Calculated properties

rSCAN gives NaScO2 in R-3m (on the lattice of NaLuO2) a calculated smallest direct gap of 4.676 eV.

PBEsol+D3(BJ)+SOC gives Ga2S3 in Imm2, orthorhombic (at 2 GPa) a calculated smallest direct gap of 1.708 eV. Experimentally, Ga2S3 (Cc) at ambient pressure has a band gap of 2.8 eV.

WC predicts that Na2O3Pt in Fddd, orthorhombic (-2% biaxial strain in the (001) plane) has a calculated smallest direct gap of 1.587 eV.

HSE06@PBE predicts that AgBiCl2O in Cmcm, orthorhombic has a calculated smallest direct gap of 2.644 eV.

GW (G₀W₀@PBE) gives Ga5N6Y in P-3m1, trigonal a calculated smallest direct gap of 1.532 eV.

LDA (VWN) gives MoS4W in P-3m1, trigonal a calculated smallest direct gap of 1.492 eV. Experimentally, MoS4W (alloy, P63/mmc) has a smallest direct gap of 1.92 eV (80 K, reflectance).

revPBE gives GeSb2Se4 in I-4m2 (at 4 GPa) (remark: doubtful: the gap is so narrow that the bands may be crossed or inverted) a calculated smallest direct gap of 0.158 eV.

GW (G₀W₀@PBE) predicts that Ca2HN in P-3m1, trigonal (-3% uniaxial strain along [0001], other dimensions held) has a calculated smallest direct gap of 2.473 eV.

rSCAN predicts that HfS4Ti in P-3m1, trigonal (+1% biaxial strain in the (0001) plane) has a calculated smallest direct gap of 0.610 eV.

DFT (PBE) predicts that BGaN3Sc in P3m1, trigonal (on the lattice of GaAlBN3) has a calculated smallest direct gap of 2.859 eV.

DFT (PBEsol) gives Pb5S3Te2 in R-3m, rhombohedral (+1.6% biaxial strain in the (0001) plane) a calculated smallest direct gap of 0.422 eV.

DFT (PBEsol) predicts that C5GeSi4 in I-4, tetragonal (-3% uniaxial strain along [110], other dimensions held) has a calculated smallest direct gap of 1.658 eV.